Na2H4InO4Br in P4/nmm (at the lattice parameters of Na2H4InO4Cl) was studied in DD-RSH-CAM, where its theoretical E_gap equals 6.98 eV.
Experiment gives ZnO (P63mc) a volume of 11.90 Å³/atom (298 K, diffraction). Within SCAN+rVV10, zinc monoxide is found to have a V/N of 11.7 Å3/atom.
BaIr in R-3m was studied in GGA-PBEsol, where its formation enthalpy equals -0.13 eV atom⁻¹.
Sr3ZrTi2O9 in P-3m1 was studied in SevenNet-l3i5 (machine-learned potential), where its bulk modulus B_0 equals 158 GPa.
La2Cu2Au3 in C2/m (at 3 GPa) was studied in r²SCAN, where its optical reflectance for 589 nm light equals 54.15 %, its refractive index n (λ = 589 nm) equals 2.631, its extinction coefficient at 589 nm equals 3.125, its refractive index n (λ = 193 nm) equals 1.359 and its extinction coefficient at 193 nm equals 1.953.
CsHgN3O6 in R3 (-1.5% biaxial strain in the (0001) plane) was studied in TASK, where its effective mass of electrons equals 0.39 m_0.
TaNi7 in Fm-3m (ε_[110] = +1.5%, uniaxial) was studied in r²SCAN (remark: doubtful), where its magnetization M equals 0.29 μ_B/atom.
Sn2HgBi2 in I4/mmm was studied in r²SCAN+SOC, where its theoretical E_gap equals 0.00 eV.
Within OFR2, InAl3As2P2 in P3m1 (ε_[11-20] = -1%, uniaxial) is found to have an effective mass of electrons of 0.37 m_0.
Experimentally, Ca3SiO (Pnma) has a band gap of 0.87 eV (powder, diffuse reflectance). Ca3SiO in Pm-3m was studied in HSE, where its theoretical minimum direct energy gap equals 0.524 eV.
La5TlSe4 in I4/m was studied in SG4, where its V/N equals 28.4 Å3/atom.
2H-tantalum disulphide in P63/mmc (+1% (0001) biaxial strain, out-of-plane dimension fixed) was studied in HSE06+D3(BJ), where its theoretical E_gap equals 0.00 eV.
Ir2RhCu21 in P2/m was studied in PET-OMat-S (machine-learned potential), where its softest optical mode frequency at q = 0 (negative if unstable) equals 47.15 cm^-1.
CaHfCl6 in R-3 was studied in HSE, where its bulk modulus B_0 equals 13 GPa.
Ti2CrRuN4 in P3m1 was studied in GGA-PBEsol, where its electronic DOS in a window of about ±0.2 eV centered on the Fermi energy equals 0.606 states/eV per atom.
Within MS-PBEl, Sc4InAl2N7 in R-3m is found to have an effective mass of electrons of 0.44 m_0.